Simulation summary

We ran vdW-DF on CaAlIn5 (No. 123) (remark: doubtful: it includes the strain energy of another functional's geometry) and found that its heat of formation is -0.11 eV/atom.
We ran AM05 on B20 nickel monosilicide (No. 198) (-1% biaxial strain in the (001) plane) and found that its DOS within ~0.2 eV of E_F is 0.322 states/eV per atom, its strain-induced change in total energy is 1.462 meV per atom and its mean in-plane stress (negative in compression) is -1.784 GPa.
When Cs4AuHCl2 (P2/m) (+0.5% uniaxial strain along [010]) is calculated with PET-MAD-S 1.6 (machine-learned potential), the strain-induced change in total energy is 0.042 meV per atom and the tension-positive uniaxial stress is 0.064 GPa.
When ZrAlB4 (Pmma) (2 + 2 superlattice) is calculated with HISS, the DOS within ~0.4 eV of E_F is 0.126 states/eV per atom.
We ran SOGGA on ZrHfGa6 (No. 123) and found that its calculated bandgap energy is 0.00 eV.
When L11 CuNi is calculated with CHGNet 0.3.0 (machine-learned potential) (remark: without LO-TO splitting), the maximum zone-center phonon frequency (no LO-TO splitting) is 229 1/cm.
When BaPbWO6 (P312) is calculated with DFT-r2SCAN, the static dielectric constant ε_0 is 25.9.
When ScRu3B2 (P6/mmm) is calculated with PET-OMat-S (machine-learned potential), the frequency of the lowest Γ-point optical mode (negative values denote imaginary frequencies) is -53.81 1/cm.
When Ba2AgAuO4 (No. 12) is calculated with DFT-r2SCAN, the average distance between Ba and its 6 nearest neighbours is 2.723 angstrom.
We ran r²SCAN+rVV10 on GaBNAs (No. 38) and found that its m_h* (harmonic average over directions) is 0.302 mₑ.
We ran PET-OMat-S (machine-learned potential) on ZrNiCu4 (F-43m) and found that its frequency of the lowest Γ-point optical mode (negative values denote imaginary frequencies) is 84.13 1/cm.
When WAlO4 (No. 12) (-0.5% biaxial strain in the (010) plane) is calculated with DFT-HSE06, the volume is 9.8 Å3/atom. Measurements on unstrained WAlO4 (C2/m) find a volume of 9.78 Å³/atom (diffraction).
When YSc2InN4 (No. 119) (-2.4% biaxial strain in the (001) plane) is calculated with DFT-r2SCAN, the calculated bandgap energy is 1.12 eV.
When elpasolite Cs2KCuF6 (-1.6% biaxial strain in the (111) plane) is calculated with r²SCAN+rVV10, the volume is 17.2 Å3/atom.
When ScCoFeGe2 (No. 119) (-0.75% biaxial strain in the (001) plane) is calculated with DFT (LDA), the volume is 14.0 Å3/atom.
We ran MACE-MPA-0 (machine-learned potential) on VTiSi2C4 (No. 156) and found that its heat of formation is -0.11 eV/atom.